Calculations on hcp Au in P63/mmc with r²SCAN (remark: doubtful) yield an electronic density of states near the Fermi level (within about 0.2 eV) of 0.293 states/eV per atom.
With PBE+D3, we obtain for orthorhombic lead calcium oxide PbCaO2 in Pmma a hole effective mass m_h* harmonically averaged over directions of 0.367 m0.
Calculations on Ru4IrCu3Al6 in Amm2 (+1.5% biaxial strain in the (001) plane, other dimensions held) with r²SCAN yield an average nearest-neighbor distance ⟨d_NN⟩ of 2.545 Å, a minimum distance from Al to its nearest neighbors of 2.453 Å and a longest Al–X distance (X = first-shell neighbor) of 3.228 Å.
Calculations on tetrataenite (NiFe) (biaxial ε_∥ = -0.5%, (001) plane) with r²SCAN yield a volume of 11.1 Å³/atom. As measured, unstrained NiFe (P4/mmm) has a volume of 11.49 Å³/atom (diffraction).
With LAK, we obtain for tetragonal copper gallium aluminum telluride Cu2GaAlTe4 in I-4 a computed electronic band gap of 1.01 eV. As measured, Cu2GaAlTe4 (alloy, I-42d) has a band gap of 1.65 eV (film, optical absorption).
Calculations on GdRu4Ga8 in I4/mmm (+3% biaxial strain in the (001) plane) with PBEsol yield an electronic density of states near the Fermi level (within about 0.4 eV) of 0.765 states/eV per atom, a near-E_F spin polarization of 0.25 %, a largest single-site spin moment (m_max) of 6.791 μ_B, an elastic strain energy of 15.57 meV atom⁻¹ and an average in-plane stress (tensile positive) of 4.575 GPa.
Calculations on SnSi3O8 in C2/m (C2/m order) with PBEsol yield a volume of 8.9 Å³/atom.
Calculations on CrGa2O4 in Fd-3m with PBE (remark: not the ground state) yield a volume of 11.1 Å³/atom.
Calculations on triclinic Na4TeO5 in P-1 (biaxial ε_∥ = +3.6%, (001) plane) with PBEsol yield a computed direct gap E_g,dir of 2.078 eV.
With r²SCAN, we obtain for TlBiSe2 in R-3m a hole effective mass m_h* harmonically averaged over directions of 0.170 m0 and a temperature of fusion (T_fus) of 988.9 K. In experiments on it, the melting point is 720 °C.
With PBEsol, we obtain for NaTi2CAs in P4mm (-2.4% uniaxial strain along [100]) an elastic strain energy of 3.648 meV atom⁻¹ and an applied uniaxial stress (σ > 0 for tension) of -2.463 GPa.
Calculations on Sc4AgPb in P-6m2 with SevenNet-0 (machine-learned potential) yield a volume of 23.0 Å³/atom.